{"formula": "Cu₂HgGeS₃Se", "sg": "Cm", "xc": "DFT-r2SCAN", "computed smallest direct gap [eV]": 0.244}
{"formula": "YSc₂GaN₄", "sg": "Cm", "xc": "DD-r2SCANH", "computed smallest direct gap [eV]": 2.449}
{"formula": "KAgHgS₂", "sg": "C2/m", "case": "-1.5% isotropic strain within the (010) plane", "xc": "evGW@r2SCAN", "computed smallest direct gap [eV]": 1.210}
{"formula": "CdSnO2", "sg": "Imma", "xc": "evGW0@r2SCAN", "computed smallest direct gap [eV]": 1.879}
{"formula": "C₅FeSe₅", "sg": "C2/c", "xc": "GW (G₀W₀@r2SCAN)", "computed smallest direct gap [eV]": 2.854}
{"formula": "C₄H₂N₄S₄", "sg": "C2/c", "case": "P = 3 GPa", "xc": "HSE06+D3", "computed smallest direct gap [eV]": 4.277}
{"formula": "In₂HfBr₂I₄", "sg": "C2/m", "case": "+3% biaxial strain parallel to (100), zero out-of-plane strain", "xc": "DFT-r2SCAN", "computed smallest direct gap [eV]": 2.458}
{"formula": "CIAs", "sg": "Pmmn", "xc": "HSE06+D3", "computed smallest direct gap [eV]": 3.623}
{"formula": "Sc₂GeAt₂", "sg": "R3̄m", "case": "-1% isotropic strain within the (0001) plane", "xc": "HSE06+D3(BJ)", "computed smallest direct gap [eV]": 1.240}
{"formula": "15R-ZnS", "sg": "R3m", "case": "+0.75% uniaxial strain along [0001]", "xc": "DFT-HSE06", "computed smallest direct gap [eV]": 3.299, "hole effective mass m_h* harmonically averaged over directions [m0]": 0.486, "strain energy [meV per atom]": 0.382, "uniaxial normal stress (compression negative) [GPa]": 0.819, "experiment": "unstrained ZnS (phase not stated): hole mass = 0.59 m_e; unstrained ZnS (zincblende, F-43m): band gap = 3.54 eV (300 K, direct)"}
{"formula": "In₂BAl₂P₅", "sg": "I4̄m2", "xc": "evGW@r2SCAN", "computed smallest direct gap [eV]": 1.657}
{"formula": "BaNb₂O₆", "sg": "Pmma", "xc": "EV93", "computed smallest direct gap [eV]": 2.650, "experiment": "BaNb2O6 (C2221): band gap = 3.84 eV (powder, diffuse reflectance)"}